Calculated properties

Ti2CoCu (P4/mmm) by optB86b-vdW -> mean density of states in a window of roughly ±0.2 eV centred on EF 1.341 states/eV per atom, average band velocity magnitude at EF 2.272 10⁵ m/s, maximum spin magnetic moment on a single atom 0.000 Bohr magnetons
NbS4W (P-6m2), (0001) plane strained biaxially by +2% by GFN1-xTB (tight binding) -> mean density of states in a window of roughly ±0.2 eV centred on EF 0.781 states/eV per atom, E_strain 8.039 meV/atom, average in-plane stress (σxx + σyy)/2 (tensile > 0) 3.546 GPa
α-Sn (Fd-3m) by PBE+SOC -> mean density of states in a window of roughly ±0.2 eV centred on EF 0.065 states/eV per atom
Ga2NP (P3m1) by SCAN -> mean density of states in a window of roughly ±0.2 eV centred on EF 0.069 states/eV per atom
PtTi4Zn (C2/m), using the Zr4PtZn cell parameters by LDA -> mean density of states in a window of roughly ±0.2 eV centred on EF 0.976 states/eV per atom
Se5TaV (Pm) by r²SCAN+D3(BJ)-ATM -> mean density of states in a window of roughly ±0.2 eV centred on EF 0.539 states/eV per atom, spin polarization ratio near the Fermi energy 41.72 %, maximum spin magnetic moment on a single atom 1.324 Bohr magnetons
Ta3TiC4 (C2/m) by LAK -> mean density of states in a window of roughly ±0.2 eV centred on EF 0.281 states/eV per atom
HfSeTe (P3m1), ε_[1-100] = +1.5%, uniaxial by PBE+D3(BJ) -> mean density of states in a window of roughly ±0.2 eV centred on EF 0.200 states/eV per atom, average band velocity magnitude at EF 3.949 10⁵ m/s, E_strain 1.364 meV/atom, applied uniaxial stress (σ > 0 for tension) 1.200 GPa
infinite-layer CuO2Sr by r2SCAN (remark: doubtful) -> mean density of states in a window of roughly ±0.2 eV centred on EF 0.167 states/eV per atom
S2Ta, free-standing 2D crystal by LDA -> mean density of states in a window of roughly ±0.2 eV centred on EF 0.731 states/eV per atom, in-plane ⟨Y2D⟩ 110.7 N/m
ClOV (Pmmn), (001) plane strained biaxially by -1.6% by LDA -> mean density of states in a window of roughly ±0.2 eV centred on EF 1.038 states/eV per atom, spin polarization ratio near the Fermi energy 100 %, maximum spin magnetic moment on a single atom 1.794 Bohr magnetons [experiment: unstrained ClOV (Pmmn): ordered moment 1.3 μB (for V, 2 K, neutron powder diffraction)]
HfCoSiGe (Pm) by PBE -> mean density of states in a window of roughly ±0.2 eV centred on EF 0.510 states/eV per atom